Within r2SCAN, KLaRu<sub>2</sub>O<sub>6</sub> (I-42m, tetragonal) ((001)-plane biaxial strain: -0.75%) is found to have a cell volume per atom of 12 Å3/atom.
Within PET-OMAD-S (machine-learned potential), ZnZrH<sub>6</sub> (R-3m, rhombohedral) (at 5 gigapascals) is found to have a cell volume per atom of 6 Å3/atom.
Within SevenNet-0 (machine-learned potential), Nb<sub>2</sub>CrSe<sub>4</sub> (C2/m, monoclinic) (uniaxial [100] strain of +1%) is found to have a cell volume per atom of 20 Å3/atom. In experiments on unstrained Nb2CrSe4 (C2/m), the volume is 19.17 Å³/atom (diffraction).
TaVS5 (I4mm) was studied in PET-MAD-S 1.6 (machine-learned potential), where its cell volume per atom equals 32 Å3/atom.
Bi<sub>2</sub>Pd (I4/mmm, tetragonal) (uniaxial [110] strain of -1.2%) was studied in PBE+D3(BJ), where its cell volume per atom equals 24 Å3/atom. Experiment gives unstrained Bi2Pd (I4/mmm) a volume of 24.46 Å³/atom (diffraction).
Within PBE+D3(BJ), GdOBr (gadolinium oxybromide) (P4/nmm, tetragonal) is found to have a cell volume per atom of 20 Å3/atom.
InB<sub>3</sub>O<sub>6</sub> (C2, monoclinic) was studied in PBE, where its cell volume per atom equals 12 Å3/atom.
Within MACE-MPA-0 (machine-learned potential), Cu<sub>2</sub>ZnHfSe<sub>4</sub> (I-4, tetragonal) is found to have a cell volume per atom of 24 Å3/atom.
Within PET-OMat-S (machine-learned potential), ZrW<sub>2</sub>HfSi<sub>4</sub> (Pmm2, orthorhombic) (at 4 gigapascals) is found to have a cell volume per atom of 16 Å3/atom.
trigonal Te (P3221) (-1% uniaxial strain along [1-100]) was studied in PBEsol+D3(BJ), where its cell volume per atom equals 31 Å3/atom. Measurements on unstrained Te (P3121) find a volume of 33.94 Å³/atom (diffraction).
Nd<sub>2</sub>NiO<sub>4</sub> (I4/mmm, tetragonal) ((110)-plane biaxial strain: -1%) was studied in PBEsol, where its cell volume per atom equals 12 Å3/atom. As measured, unstrained Nd2NiO4 (I4/mmm) has a volume of 12.96 Å³/atom (diffraction).
R-niobium(V) oxide was studied in MACE-MPA-0 (machine-learned potential), where its cell volume per atom equals 15 Å3/atom. Experimentally, Nb2O5 (C2/m) has a volume of 14.64 Å³/atom (diffraction).
Within PBEsol, HfTiCr2N4 (P2/m) is found to have a cell volume per atom of 9 Å3/atom.
Within MACE-MPA-0 (machine-learned potential), Ga<sub>3</sub>AlP<sub>3</sub>As (Cm, monoclinic) (uniaxial [010] strain of +1.5%) is found to have a cell volume per atom of 22 Å3/atom.
Within MACE-MPA-0 (machine-learned potential), Zn<sub>3</sub>P<sub>2</sub>O<sub>8</sub> (C2/c, monoclinic) (uniaxial [001] strain of -1.2%) is found to have a cell volume per atom of 14 Å3/atom. As measured, unstrained Zn3P2O8 (C2/c) has a volume of 12.80 Å³/atom (diffraction).
KCrSe<sub>2</sub> (R-3m, rhombohedral) ((0001)-plane biaxial strain: +1.5%) was studied in PBE, where its cell volume per atom equals 24 Å3/atom.